According to HSE06, Y_Cd in Sr2PbO4-type Cd2SnO4 (1/8 substitution) has a theoretical widest gap in the density of states around E_F of 1.949 eV and a theoretical energy gap between occupied and unoccupied states of 0.000 eV.
At the DSH level, W_Mo in monoclinic YMoN3 (space group C2/c, #15) (1/8 substitution) shows a theoretical widest gap in the density of states around E_F of 3.360 eV and a theoretical energy gap between occupied and unoccupied states of 3.360 eV.
According to vdW-DF-cx, trigonal CsScCdBr6 (space group P312, #149) has a theoretical widest gap in the density of states around E_F of 2.877 eV and a theoretical energy gap between occupied and unoccupied states of 2.877 eV.
At the PBEsol0 level, LiCd2AlSe4 (space group I-4) shows a theoretical widest gap in the density of states around E_F of 3.238 eV and a theoretical energy gap between occupied and unoccupied states of 3.238 eV.
At the HSE06 level, tetragonal CsNaMg2Sb2 (space group P4mm, #99) shows a theoretical widest gap in the density of states around E_F of 1.412 eV and a theoretical energy gap between occupied and unoccupied states of 1.412 eV.
At the TASK level, an atomically thin sheet of ScOI shows a theoretical widest gap in the density of states around E_F of 2.824 eV and a theoretical energy gap between occupied and unoccupied states of 2.824 eV.
According to CAM-B3LYP, Pb_Sr (10-fold site) in tetragonal Sr3SiO5 (space group I4/mcm, #140) (1/12 substitution) has a theoretical widest gap in the density of states around E_F of 8.168 eV and a theoretical energy gap between occupied and unoccupied states of 8.168 eV.
According to MS2, neutral La_i in orthorhombic Sr2LaNbN4 (space group Pmn21, #31) (32-atom supercell) has a theoretical widest gap in the density of states around E_F of 1.414 eV and a theoretical energy gap between occupied and unoccupied states of 0.074 eV.
According to HSE06, Ru_Mg in chalcopyrite MgGeAs2 (1/10 substitution) has a theoretical widest gap in the density of states around E_F of 0.749 eV and a theoretical energy gap between occupied and unoccupied states of 0.000 eV.
At the HSE06 level, neutral Pd_Se (3-fold site) in a sheet of Pd2Se3 (20-atom supercell) shows a theoretical widest gap in the density of states around E_F of 0.922 eV and a theoretical energy gap between occupied and unoccupied states of 0.922 eV.
At the r²SCAN level, Sb_Zr (next to 6 Te) in a sheet of Zr2SeTe3 (1/12 substitution) shows a theoretical widest gap in the density of states around E_F of 0.244 eV and a theoretical energy gap between occupied and unoccupied states of 0.000 eV.
According to GW (G₀W₀@r²SCAN), neutral Mg_i in monoclinic MgV2O6 (space group C2/m, #12) (27-atom supercell) has a theoretical widest gap in the density of states around E_F of 3.008 eV and a theoretical energy gap between occupied and unoccupied states of 1.264 eV.
According to DD-PBE0, Br substituting for S in CuBSSe (space group Cc) (1 in 10) has a theoretical widest gap in the density of states around E_F of 0.948 eV, a theoretical energy gap between occupied and unoccupied states of 0.860 eV, a net magnetic moment of the simulation cell (spin only) of 1 μ_B and a max. atomic spin moment m_s of 0.219 μ_B.
According to BLYP, monoclinic Cu3V2O8 (space group P21/c, #14) (remark: not the ground state; doubtful: the moment doesn't fit the electron count, so bands are partly filled on this k-mesh) has a theoretical widest gap in the density of states around E_F of 1.426 eV and a theoretical energy gap between occupied and unoccupied states of 0.000 eV. Experimentally, Cu3V2O8 (P-1) has a band gap of 2.18 eV (powder, diffuse reflectance).
At the r²SCAN level, As_S (site 2 of 2) in monoclinic Ag2B2S3Se (space group C2, #5) (1/12 substitution) shows a theoretical widest gap in the density of states around E_F of 1.326 eV and a theoretical energy gap between occupied and unoccupied states of 0.235 eV.
According to r²SCANh, a neutral I vacancy (3-fold site) in Zn3PBrI2 (space group Pm) (28-atom cell) has a theoretical widest gap in the density of states around E_F of 1.261 eV, a theoretical energy gap between occupied and unoccupied states of 1.261 eV, a net magnetic moment of the simulation cell (spin only) of 1 μ_B and a max. atomic spin moment m_s of 0.091 μ_B.